| crystal | symmetry | case | functional | remark | computed band gap [eV] | measured |
|---|---|---|---|---|---|---|
| InSbS2Se | P21/m, #11 | nanosheet, 2 layers | HSE06+D3 | - | 2.10 | - |
| InBiTe2 | R3m | - | TASK | - | 0.76 | - |
| LaRhGa | P63/mmc, #194 | (11-20) surface plane, 6.5 Å film | HSE06 | - | 0.00 | - |
| V2MoS6 | C2/m, #12 | nanosheet, 1 layer | LDA | - | 0.00 | - |
| NaAg2AsO4 | I-42m | (100) surface, 9.9 Å film | HSE06 | - | 2.09 | - |
| LiYPo2 | R-3m | - | HSE06 | - | 1.34 | - |
| Ag8AlGa5 | Pm | - | HSE06 | - | 0.00 | - |
| Mo2Se3Te | C2/m | sheet, 1 layer | OFR2 | - | 1.45 | Mo2Se3Te (alloy, P63/mmc): optical gap = 1.42 eV (1 layer, photoluminescence peak) |
| Mg4RhNi | P4/mmm | (110) surface, 6.6 Å film | HSE06 | - | 0.00 | - |
| Sr3MgIn2 | P4/mmm, #123 | (110) surface plane, 11.5 Å film | vdW-DF-cx | - | 0.00 | - |
| ScCu4P2 | R-3m, #166 | (11-20) surface plane, 9.8 Å film | HSE06 | - | 0.00 | - |
| Ti2MoAl | - | (110) thin film, about 14 Å thick, with W for the outermost Ti | HSEsol | - | 0.00 | - |
| TiTa2Nb2 | C2/m | (100) surface, 6.7 Å film | HSE06 | - | 0.00 | - |
| Cs2AuCdO | P21/m, #11 | - | HSE06 | - | 0.00 | - |
| CuAgMnSiS4 | I-4, #82 | - | HSE06 | - | 2.55 | - |
| Ga4NAsPSb | C2 | - | r2SCAN | - | 0.92 | - |
| Pd4Se3S5 | P3m1, #156 | - | HSE06+D3(BJ) | - | 0.00 | - |
| NaCaP | F-43m, #216 | (110) surface plane, 14.2 Å film | HSE06 | - | 1.95 | - |
| Na4InBr5 | I4/m | (001) surface, 12.2 Å film | PBEsol | - | 3.24 | - |
| SrAl2Po4 | I422, #97 | - | TASK | - | 2.25 | - |
| Nb5Co6Pt | Immm, #71 | - | HISS | - | 0.00 | - |
| In3GaAsPSb2 | Amm2, #38 | - | WC | - | 0.00 | - |
| NiVO4 | C2/m, #12 | - | HSE06 | doubtful | 0.45 | - |
| CrPd3Cu3 | P63/m, #176 | (0001) surface plane, 4.4 Å film | r2SCAN | not the ground state | 0.00 | - |
| Y2Pt6Al | - | (001) thin film, about 12 Å thick (on the ordered crystal's own axes) | HSE06 | - | 0.00 | - |
| Be2Mg4Te3Se2S | Cm, #8 | - | N12-SX | - | 2.86 | - |
| Cu4Al3GaSe2Te6 | P1, #1 | - | HSE06 | - | 0.82 | - |
| InGa3Al2N6 | P31m, #157 | (10-10) surface plane, 4.8 Å film | N12-SX | - | 2.70 | - |
| BaSrLaO3 | C2/c, #15 | - | PBEsol | - | 0.00 | - |
| FeCo4Ni8 | C2/m, #12 | (110) surface plane, 9.5 Å film | HISS | - | 0.00 | - |
| RuPt | R-3m, #166 | (10-11) surface plane, 4.7 Å film | HSE12s | - | 0.00 | - |
| BeTl2SiTe4 | - | (100) thin film, about 8 Å thick (on the ordered crystal's own axes), with S for the outermost Te | HSE06 | - | 1.35 | - |